First-principles data

Zr₃Ta₃Sb₄ (space group Amm2) was studied in rev-vdW-DF2 (remark: doubtful), where its DOS near EF (about ±0.2 eV) equals 0.775 states/eV per atom. Within WC, Mg₂AuIn (space group Pmm2) is found to have a DOS near EF (about ±0.2 eV) of 0.319 states/eV per atom and a ⟨vF⟩ of 10.15 10⁵ m/s. Within GFN1-xTB (tight binding), AgCu₅I₆ (space group Pm) (+0.75% uniaxial strain along [010]) is found to have a CBM effective mass of 0.19 m₀. SnSi3Ge4 (space group Amm2) (-1.2% biaxial strain in the (001) plane) was studied in DFT-HSE06, where its computed minimum direct energy gap equals 0.685 eV. YNbO₄ (space group Cmmm) was studied in SevenNet-0 (machine-learned potential), where its V/N equals 13.8 Å3/atom. Measurements on YNbO4 (C2/c) find a volume of 12.22 Å³/atom (diffraction). Within revPBE, cubic CaZrO₃ is found to have a computed minimum direct energy gap of 3.670 eV. Na2O (space group Pn-3m) was studied in PBEsol0, where its computed minimum direct energy gap equals 2.512 eV. Within PET-MAD-S 1.6 (machine-learned potential), lonsdaleite Ge is found to have a wavenumber of the lowest-lying optical phonon at the Brillouin zone centre (negative if imaginary) of 60.46 cm-1. PbSi2N4 (space group I-42d) was studied in DFT-PBE, where its crystal density equals 6.285 g/cm3, its average nearest-neighbor distance equals 1.814 Å, its length of lattice vector a equals 6.918 Å, its cell length c equals 7.054 Å and its mean Pb-site bond distance (CN = 4) equals 2.160 Å. Within DFT-PBE, In5GaN6 (space group P3m1) (+1% uniaxial strain along [0001], other dimensions held) is found to have an average nearest-neighbor distance of 2.132 Å, a distance from indium to the closest atom in its first coordination shell of 2.167 Å and a distance from In to its farthest first-shell neighbor of 2.218 Å. TlInZr2O6 (space group Amm2) was studied in MACE-MPA-0 (machine-learned potential), where its V/N equals 21.1 Å3/atom. Within PET-OMAD-S (machine-learned potential), Ta₂VMoP₄ (space group Pm) (+2% uniaxial strain along [010], other dimensions held) is found to have a total energy per atom referenced to zero strain of 4.426 meV per atom and a uniaxial normal stress (compression negative) of 4.671 GPa. Within DFT-r2SCAN, 2H-GaAs is found to have a longitudinal sound velocity vl (polycrystalline) of 5.059 km/s, an aggregate shear-wave velocity VS of 2.976 km/s and an elastic Debye temperature θD of 346.5 K. Measurements on GaAs (F-43m) find a longitudinal speed of sound of 5.24 km/s and a transverse speed of sound of 3.35 km/s (single crystal, 300 K, piezoelectrically active shear mode). Measurements on GaAs (zincblende, F-43m) find a Debye temperature of 344 K (300 K). Within DFT-PBE, ScLuAl₂O₆ (space group P4/mmm) is found to have a CBM effective mass of 0.70 m₀. Within GLLB-SC, Ge3Si3N8 (space group Cc) (+3% biaxial strain in the (001) plane) is found to have a CBM effective mass of 0.35 m₀. Within optB88-vdW, Li₅AgO₂S (space group P4/mmm) (-1.5% uniaxial strain along [100]) is found to have a V/N of 13.5 Å3/atom.